First-principles data

PBEsol gives CaCr2O4 in Fd-3m a volume of 11.5 Å³/atom. When CaCr2O4 (Pmmn) is measured, the volume is 11.79 Å³/atom (diffraction). PBEsol predicts that AlGaIn3N8Y3 in C222, no. 21 has a volume of 12.5 Å³/atom. PBE+D3(BJ) predicts that S3TeTi2 in P3m1, no. 156 has a volume of 19.9 Å³/atom. PBE gives O2Si in Pna21, no. 33 a volume of 15.5 Å³/atom. As measured, O2Si (P3221) has a volume of 12.57 Å³/atom (diffraction). SevenNet-l3i5 (machine-learned potential) gives Al6CaO13Sr3 in R3m, no. 160 a volume of 16.3 Å³/atom. PET-MAD-S 1.6 (machine-learned potential) gives AlCuTa2 in Pmmm, no. 47 a volume of 15.5 Å³/atom. PBEsol predicts that AlN3ScY in P3m1, no. 156 has a volume of 11.2 Å³/atom. MACE-MPA-0 (machine-learned potential) gives KPb3 in Pm-3m, no. 221 a volume of 32.5 Å³/atom.